Simulation summary

trigonal Hf2 Se10 Sn2 Zr1 (space group P-3m1, No. 164) | rev-vdW-DF2 | volume: 25.6 Å³ per atom
tetragonal Pb4 Se1 Te4 Zn1 (space group I4/mmm, No. 139) | SevenNet-l3i5 (machine-learned potential) | volume: 33.6 Å³ per atom
Ta4WMo3 (space group Pmmm) | MACE-MPA-0 (machine-learned potential) | volume: 16.9 Å³ per atom
LiBa2PtO6 (space group P4/mmm), P4/mmm order with 67% unlike pairs | PET-OMAD-S (machine-learned potential) | volume: 13.1 Å³ per atom
cubic potassium niobium oxide, at 8 GPa | HSE06 hybrid DFT | volume: 12.2 Å³ per atom [expt.: KNbO3 (P4mm) at ambient pressure: volume 12.98 Å³/atom (diffraction)]
monoclinic C14H8Te2 (space group P21/c, No. 14) | r²SCAN+D3(BJ) | volume: 12.9 Å³ per atom
TiGe (space group P63/mmc) | DFT-LDA | volume: 20.2 Å³ per atom
tetragonal Al4 Co1 Pt2 (space group P4/mmm, No. 123) | r²SCAN+rVV10 | volume: 14.8 Å³ per atom